Compound; Symmetry; Case; Functional; Cell volume per atom [Å³/atom]; experiment
GePtO4; P2/m, no. 10; -; PBEsol; 10.1; -
GaB3Sb2As2; Cm, no. 8; uniaxial [010] strain of +1%; PET-OMAD-S (machine-learned potential); 17.8; -
1T-niobium ditelluride; -; -; LDA; 24.9; NbTe2 (C2/m): volume 26.20 Å³/atom (diffraction)
PbCdSn2Sb4; I-4; +1.6% biaxial strain in the (001) plane; LDA; 35.9; -
molybdenum trioxide-II; -; (001)-plane biaxial strain: +1.5%; r²SCAN+rVV10; 12.5; unstrained MoO3 (Pnma): volume 12.68 Å³/atom (diffraction)
Co2Fe; C2/c, no. 15; uniaxial [010] strain of +2.4%; PBEsol; 10.8; -
BeZn2Te3; Imm2, no. 44; -; r²SCAN; 26.5; -
tetragonal potassium azide; -; -; optPBE-vdW; 16.7; volume 16.62 Å³/atom (diffraction)
NbTiMo2; Imm2, no. 44; -; PET-OMAD-S (machine-learned potential); 15.9; -
MnZn2CoSe4; P-42m, no. 111; uniaxial [001] strain of -0.75%; HSE06; 24.2; -
CsInSe; Cmcm, no. 63; -; r²SCAN; 36.7; -
NiAg8; I4/mmm, no. 139; -; WC; 16.2; -
Au2CrO2; P-3m1, no. 164; (0001)-plane biaxial strain: +0.5%; MS-PBEl; 13.2; -
Nb5Pd; Cmmm, no. 65; -; HSE06; 17.2; -
Hf2ZrN; Cmmm, no. 65; uniaxial [010] strain of +1.2%; rMS-RPBEl; 17.7; -
ordered Mg0.25Cd0.5Hg0.25Te; Pm, no. 6; under 2 GPa pressure; BEEF-vdW; 34.9; -